Simulation summary

As measured, ZrN (Fm-3m) has a volume of 11.99 Å³/atom (diffraction). According to a learned potential, at 300 K with vibrations, on a structure that the potential relaxed and DFT didn't, rock-salt zirconium(III) nitride has a MLIP atomic volume at 300 K with phonon contributions of 11.94 Å3/atom.
At the a learned potential, at 300 K with vibrations, on a structure that the potential relaxed and DFT didn't level, antiperovskite La$_3$AlN shows a MLIP atomic volume at 300 K with phonon contributions of 26.36 Å3/atom.
At the a learned potential, at 300 K with vibrations, on a structure that the potential relaxed and DFT didn't level, Sc2WC2 (space group C2/c) shows a MLIP atomic volume at 300 K with phonon contributions of 13.84 Å3/atom.
According to a learned potential, at 300 K with vibrations, on a structure that the potential relaxed and DFT didn't, Ti7TaC8 (space group Fm-3m) has a MLIP atomic volume at 300 K with phonon contributions of 10.24 Å3/atom.
According to a learned potential, at 300 K with vibrations, on a structure that the potential relaxed and DFT didn't, YZr$_{26}$P$_{27}$ (space group Fm-3m, cubic) has a MLIP atomic volume at 300 K with phonon contributions of 18.38 Å3/atom.